First-principles data

Crystal  Symmetry  System  Theory  Remark  Result  experiment
hexagonal LiInO2 (lithium indium oxide)  P63/mmc, hexagonal  -  vdW-DF-C09  -  calculated VBM–CBM gap 1.76 eV  LiInO2 (I41/amd): optical gap = 4.0 eV (from a Tauc plot, at an unstated temperature, by diffuse reflectance, on a powder)
orthorhombic Nb3MoO8  Cmmm, orthorhombic  (100) biaxial strain, ε = -2%  r²SCAN  -  lattice constant a 6.750 Å; cell parameter along the b axis 6.981 Å; unit-cell edge length c 5.793 Å; ρ 6.115 g/cm³; nearest-neighbor distance averaged over all atoms 1.987 Å; distance from niobium to the closest atom in its first coordination shell 1.958 Å  -
α-cristobalite silica  -  +2% biaxial strain in (100), no Poisson relaxation  PW91  -  calculated lowest direct band-gap energy E_dir 5.551 eV  unstrained SiO2 (P42/mnm): optical gap = 8.75 eV (single crystal, 290 K, optical absorption threshold)
Cs2AgInI6  Fm-3m  -  PBE  without LO-TO splitting  top zone-centre optical mode 115 1/cm  -
trigonal Sn3PtSe8  P-3m1, trigonal  (0001) biaxial strain, ε = +1.6%  PBE0  -  calculated VBM–CBM gap 1.12 eV  -
monoclinic Ge2Sb2SeSTe3  Cm, monoclinic  -  PET-MAD-S 1.6 (machine-learned potential)  -  mean atomic volume 30.2 Å^3/atom  -
orthorhombic perovskite NaCoF3  -  -  PBE+U  -  net magnetic moment μ 0.00 Bohr magnetons per atom  -
trigonal In2Al4N5Sb  P3m1, trigonal  -  rev-vdW-DF2  -  mean atomic volume 14.5 Å^3/atom  -
monoclinic CoCrV2O8  C2/m, monoclinic  -  r²SCAN  -  maximum spin magnetic moment on a single atom 3.000 Bohr magnetons  -
monoclinic Zn2PbSn  Pm, monoclinic  -  LAK  -  average DOS within approximately ±0.2 eV of the Fermi level 0.367 states/eV per atom; mean Fermi speed 11.81 10⁵ m/s  -
Pd2GeSi  Pmc21  -  PBE+SOC  -  average DOS within approximately ±0.2 eV of the Fermi level 0.280 states/eV per atom  -
trigonal Al3P2As  P-3m1, trigonal  (0001) biaxial strain, ε = +1%  LDA  -  average DOS within approximately ±0.2 eV of the Fermi level 0.328 states/eV per atom  -
hexagonal ordered InSe0.5S0.5  P-6m2, hexagonal  -  PBE+D3(BJ)  -  lattice constant a 3.957 Å; unit-cell edge length c 16.34 Å; ρ 5.106 g/cm³; nearest-neighbor distance averaged over all atoms 2.598 Å  -
tetragonal LiOH (lithium hydroxide)  P4/nmm, tetragonal  (001) biaxial strain, ε = +2%  r2SCAN+D4  -  mean atomic volume 8.7 Å^3/atom  unstrained LiOH (P4/nmm): volume = 9.08 Å³/atom (diffraction)
WMo3  C2/m  -1% biaxial strain in the (010) plane  r²SCAN  -  lattice constant a 9.392 Å; cell parameter along the b axis 4.502 Å; unit-cell edge length c 6.257 Å; ρ 12.56 g/cm³; nearest-neighbor distance averaged over all atoms 2.708 Å; distance from molybdenum to the closest atom in its first coordination shell 2.708 Å  -
Mn6Co2CN  P4/mmm  on the lattice of Mn6Hg2CN  TPSS  -  average DOS within approximately ±0.2 eV of the Fermi level 0.761 states/eV per atom; electron spin polarization in an energy window around EF -8.82 %; maximum spin magnetic moment on a single atom 3.319 Bohr magnetons  -
Sn2GeSeTe2  P3m1  -  PBE0@PBE  -  calculated lowest direct band-gap energy E_dir 1.124 eV  -
orthorhombic SrTaNO2  Pmm2, orthorhombic  -  PBE  doubtful: it includes the strain energy of another functional's geometry  ΔE relative to I4/mcm 15.88 meV per atom  -
trigonal In3P2As  P3m1, trigonal  -  LDA  -  second-order elastic constant C44 27.84 GPa; Poisson's ratio (Voigt–Reuss–Hill average) 0.294; empirical Vickers hardness estimate 4.775 GPa; longitudinal sound velocity vl (polycrystalline) 4.578 km/s; shear sound speed (polycrystalline) 2.474 km/s; elastic Debye temperature θD 278.3 K  -
Ta2PdS6  -  two-dimensional crystal, biaxially strained in plane by +1.5%  PBEsol  -  nearest-neighbor distance averaged over all atoms 2.400 Å; height difference Δz between the highest and lowest atoms 3.591 Å; distance from sulfur to the closest atom in its first coordination shell 2.331 Å; longest S–neighbour distance in the first coordination sphere 2.598 Å  -
IrNi3Si8  R-3m  -1.2% biaxial strain in the (0001) plane  PBE  -  mean atomic volume 13.8 Å^3/atom  -
HfSi3O8  C2  at 9 GPa  PBEsol  -  calculated lowest direct band-gap energy E_dir 3.990 eV  -
ZrSnSe3Te  -  two-dimensional crystal, biaxially strained in plane by +1.5%  PBEsol  doubtful  work function Φ 5.54 eV  -
orthorhombic CdGa2Pb2  Cmmm, orthorhombic  -  PBE  doubtful: it includes the strain energy of another functional's geometry  formation energy from the elements 0.18 eV atom⁻¹  -
tetragonal ZrPtSi  P4222, tetragonal  -  PBEsol  -  mean atomic volume 19.0 Å^3/atom  ZrPtSi (Pnma): volume = 16.17 Å³/atom (295 K, diffraction)
CuCr2Se4  Fd-3m  -  PBEsol  -  lattice constant a 10.22 Å; ρ 6.010 g/cm³; nearest-neighbor distance averaged over all atoms 2.383 Å  a = 10.334 Å (spinel, ceramic), density = 5.818 g/cm³ (spinel, ceramic, X-ray density)
rhombohedral Cs2SnCl3I3  R3m, rhombohedral  -  PBE  -  effective mass of electrons 0.38 m₀  -
rhombohedral BiAsCr2O6  R3, rhombohedral  -  PBE  -  net magnetic moment μ 0.60 Bohr magnetons per atom  -
rhombohedral Sn2PbSi2  R3m, rhombohedral  keeping the Sn2GeSi2 lattice  PBEsol  -  nearest-neighbor distance averaged over all atoms 2.516 Å; mean Pb-site bond distance (CN = 4) 2.651 Å  -
tetragonal LuGaO3  I4/mcm, tetragonal  -  PW91  -  calculated lowest direct band-gap energy E_dir 3.687 eV  -
GePbCSn  Pmm2  -  PBE  -  ρ 7.075 g/cm³; nearest-neighbor distance averaged over all atoms 2.397 Å; lattice constant a 3.804 Å; cell parameter along the b axis 4.188 Å; unit-cell edge length c 6.048 Å; mean Pb-site bond distance (CN = 2) 2.431 Å  -
tetragonal Ca2ZrTaO6  P4/mmm, tetragonal  -  PBEsol  without LO-TO splitting  top zone-centre optical mode 766 1/cm  -